Computed values

GeO [Pmn2₁, No. 31], nanosheet, thickness 1 layer by HISS → calculated band gap 4.2 eV
SrNiF₄, thin (010)-oriented layer, thickness ≈ 7 Å, indices referred to the ordered cell by HSE06 (remark: not the ground state) → calculated band gap 5.7 eV
RhPt [I41/amd], (110) surface, 6.8 Å film by r²SCAN → calculated band gap 0.0 eV
ZrTiWSi₂ [Cmmm, No. 65] by OFR2 → calculated band gap 0.0 eV
NbPtCu4 [F-43m] by HSE06 → calculated band gap 0.0 eV
Sr₂Au₂PAs [P6̄m2, No. 187] by BLYP → calculated band gap 0.0 eV
MgZn₄O₅ [Immm, No. 71], (010)-oriented surface, 8.5 Å thick film by HISS → calculated band gap 3.7 eV [lab value: Mg0.2Zn0.8O (wurtzite, P63mc): band gap 3.58 eV (film, 300 K, UV-Vis transmittance and reflectance)]
TiAu₂Cu [P4/mmm, No. 123], (110)-oriented surface, 6.3 Å thick film by PBEsol → calculated band gap 0.0 eV
MnCoGe [P6₃/mmc, No. 194] by HISS → calculated band gap 0.0 eV
CdZn₂Se₃ [Cc, No. 9] by HSE06 → calculated band gap 2.0 eV
Cd₂ZnSe₃ [P31m, No. 157] by GW (G0W0 from r2SCAN) → calculated band gap 1.8 eV [lab value: Cd2ZnSe3 (alloy, P63mc): band gap 1.99 eV (295 K, photoluminescence)]
Al₂PBi [I4̄2d, No. 122] by B3PW91 → calculated band gap 1.9 eV
Al₂Ga₂PAs₂Sb [P1, No. 1] by PBEsol → calculated band gap 0.8 eV
Ti₄MoIr₃ [I4/mmm, No. 139], (100)-oriented surface, 4.4 Å thick film by HSE06 → calculated band gap 0.0 eV
Fr₂PtI₆, thin (111)-oriented layer, around 13 Å in thickness, indices relative to the ordered structure's axes, outermost Fr exchanged for Cs by mBEEF → calculated band gap 1.2 eV
V9Cu [Cmmm] by HSE06 → calculated band gap 0.0 eV
MnNi₅ [Cmmm, No. 65], (100)-oriented surface, 7.0 Å thick film by HSE06 → calculated band gap 0.0 eV
TiTaSe₄ [C2/m, No. 12] by HSE06 → calculated band gap 0.0 eV
HfZr2TiN4 [P4mm], (110) surface, 6.7 Å film by HSE06 → calculated band gap 0.0 eV
GeSi₂O₆ [C2/c, No. 15], (001)-oriented surface, 9.0 Å thick film by HSE06 → calculated band gap 4.1 eV
Ba₃RhC₃N₃ [P6₃/m, No. 176], (0001)-oriented surface, 11.5 Å thick film by HISS → calculated band gap 0.2 eV
HfZrNi2Ge2 [Pmn21] by r²SCAN → calculated band gap 0.0 eV
Pb2SnSSe2 [P-3m1], (11-20) surface, 6.3 Å film by HSE06 (remark: doubtful: the k-mesh, or the interpolation on it, may be too coarse) → calculated band gap 0.0 eV
CsVI₃ [P6₃/mmc, No. 194], (101̄0)-oriented surface, 13.8 Å thick film by HSE12 (remark: not the ground state) → calculated band gap 4.2 eV